Calculations on B2 caesium chloride (under biaxial strain of -1% in the (111) plane) with GW (G₀W₀@PBE) yield a theoretical band gap of 7.8 eV. Measurements on unstrained CsCl (Pm-3m) find a band gap of 8.2 eV.

Calculations on HfWN2 (P-6m2, #187) (uniaxial strain ∥ [1-100]: -3%) with PBE yield a theoretical band gap of 0.0 eV.

Calculations on CoNiGe4 (P4/nmm, #129) with r²SCAN yield a theoretical band gap of 0.0 eV.

Calculations on ordered Al1.5Ga0.5O3 (Cm, #8) (-4.5% biaxial (010) strain at constant perpendicular cell length) with HSE06@PBE yield a theoretical band gap of 6.6 eV. Experiment gives Al1.5Ga0.5O3 (alloy, R-3c) a band gap of 7.88 eV (film, XPS energy-loss onset).

Calculations on SnC7 (P-43m, #215) (lattice parameters set to GeC7 values) with GW (G₀W₀@PBEsol) yield a theoretical band gap of 2.2 eV.

Calculations on TiSSe (P3m1, #156) (lattice parameters set to ZrSSe values) with HSE06 yield a theoretical band gap of 0.9 eV.

Calculations on HfNb2N3 (P2/m, #10) with WC yield a theoretical band gap of 0.0 eV.

With HSE06@PBE, we obtain for Ga2O3 (P-3m1) a theoretical band gap of 4.0 eV. As measured, Ga2O3 (C2/m) has a band gap of 4.98 eV.

With r²SCAN, we obtain for Al2NP (R3m, #160) (Pm ordering, 50% unlike pairs) a theoretical band gap of 0.0 eV.

With LDA, we obtain for HfZr6CN6 (Cm, #8) a theoretical band gap of 0.0 eV.

With HSEsol, we obtain for ordered GeSb2Se1.5Te2.5 (R3m, #160) (remark: doubtful: the step to a band edge, which was taken from another method's bands, may not hold here) a theoretical band gap of 0.3 eV.

With PBEsol, we obtain for Sc3In2AlN6 (P3m1, #156) a theoretical band gap of 1.5 eV.

With r²SCAN, we obtain for a freestanding sheet of ordered In0.5Ga0.5Se (lattice parameters set to InGaS2 values) a theoretical band gap of 2.1 eV.

With PBE, we obtain for WSO6 (P4/mmm) a theoretical band gap of 0.0 eV.

Calculations on Mo3ReS8 (P-6m2, #187) (uniaxial strain ∥ [11-20]: -1%) with rev-vdW-DF2 yield a theoretical band gap of 0.0 eV.

Calculations on ordered Cs0.25Rb0.75H (Pm-3m, #221) with r²SCAN yield a theoretical band gap of 2.8 eV.

Calculations on ordered InTe0.5Se0.5 (P3m1, #156) with HSE06@PBE yield a theoretical band gap of 0.6 eV.

Calculations on Hf2WVO8 (Cmmm, #65) with optB88-vdW yield a theoretical band gap of 0.0 eV.

Calculations on GeSc2SeTe3 (R3m) with rev-vdW-DF2 yield a theoretical band gap of 0.0 eV.

With PBE, we obtain for LaPb2NbO6 (Amm2, #38) (under biaxial strain of -0.75% in the (001) plane) a theoretical band gap of 2.7 eV.

Calculations on Pb3Hg3STe5 (Pmmm) with HSE06 yield a theoretical band gap of 0.0 eV.

With LDA, we obtain for ZrSnAs2I2 (P2/m, #10) (under biaxial strain of +3% in the (100) plane) a theoretical band gap of 0.0 eV.

With PBE0, we obtain for tetragonal perovskite lead(II) titanate (under biaxial strain of +1.6% in the (110) plane) a theoretical band gap of 3.7 eV.

With GW (G₀W₀@PBEsol), we obtain for LaZnNO (P4/nmm, #129) a theoretical band gap of 2.3 eV.